First-principles data

We ran GGA-PBE on Al4PdAu (space group Cccm, No. 66) (remark: doubtful: it includes the strain energy of another functional's geometry) and found that its enthalpy of formation is -0.38 eV atom⁻¹.

When ordered Ru2Ge0.5Sn0.5 (space group P-6, No. 174) is calculated with PET-OMat-S (machine-learned potential), the enthalpy of formation is 0.24 eV atom⁻¹.

When MoZr2N3 (space group P-3m1) is calculated with r²SCAN (remark: doubtful: it includes the strain energy of another functional's geometry), the enthalpy of formation is -1.38 eV atom⁻¹.

When BiV3Cu2O8 (space group P-1, No. 2) is calculated with PBE+U, the enthalpy of formation is -1.83 eV atom⁻¹.

As measured, H2Zn2SiO5 (Imm2) has a formation enthalpy of -3865 kJ/mol for Zn4Si2H4O10 (298.15 K, melt solution calorimetry). We ran GGA-PBEsol on hemimorphite (H2Zn2SiO5) and found that its enthalpy of formation is -1.79 eV atom⁻¹.

When AgAu2In (space group F-43m) is calculated with RPBE, the enthalpy of formation is -0.09 eV atom⁻¹.

We ran LDA on Pb3C2Ge (space group I-4m2, No. 119) and found that its enthalpy of formation is 0.79 eV atom⁻¹.

When GeSb2SeTe3 (space group Imm2) is calculated with MS2 (remark: doubtful: it includes the strain energy of another functional's geometry), the enthalpy of formation is -0.05 eV atom⁻¹.

When MnPdCo (space group P-3m1, No. 164) is calculated with MACE-MPA-0 (machine-learned potential) (remark: not the ground state), the enthalpy of formation is 0.11 eV atom⁻¹.

We ran r²SCAN+D3(BJ)-ATM on BaVS3 (space group P63/mmc) (remark: doubtful: it includes the strain energy of another functional's geometry) and found that its enthalpy of formation is -1.71 eV atom⁻¹.

We ran GGA-PBE on HfZr2GeO8 (space group Pmm2) (remark: doubtful: it includes the strain energy of another functional's geometry) and found that its enthalpy of formation is -2.97 eV atom⁻¹.

We ran r²SCAN+D3(BJ) on ordered In0.5Ga0.5Sb0.5As0.5 (space group Cm, No. 8) and found that its enthalpy of formation is -0.27 eV atom⁻¹.

When ordered Hf0.25Zr0.25Ti0.5O2 (space group P2, No. 3) is calculated with GGA-PBEsol (remark: doubtful: it includes the strain energy of another functional's geometry), the enthalpy of formation is -3.40 eV atom⁻¹.

We ran GGA-PBE on BaSrTi2O6 (space group Fm-3m) and found that its enthalpy of formation is -3.14 eV atom⁻¹.

When Hg2ZnTe3 (space group Imm2) is calculated with LDA, the enthalpy of formation is -0.22 eV atom⁻¹.

When Mn2MgCa2O7 (space group I4/mmm, No. 139) is calculated with PBE+U, the enthalpy of formation is -2.41 eV atom⁻¹.